Computed values

Experiment gives unstrained SiO2 (C2221) a volume of 15.08 Å³/atom (diffraction). PBEsol gives orthorhombic tridymite (SiO$_{2}$) [C222$_{1}$] (+3% strain applied along the [010] axis) an atomic volume of 16 Å3/atom.
Experimentally, W (Im-3m) has a volume of 15.85 Å³/atom (diffraction). SCAN gives W an atomic volume of 15 Å3/atom.
PBE predicts that Nb7Co6 [R-3m] (+2% biaxial strain in the (0001) plane) has an atomic volume of 15 Å3/atom.
SevenNet-l3i5 (machine-learned potential) gives MoV$_{2}$HfN$_{4}$ [P2/m] (-0.8% isotropic strain within the (001) plane) an atomic volume of 10 Å3/atom.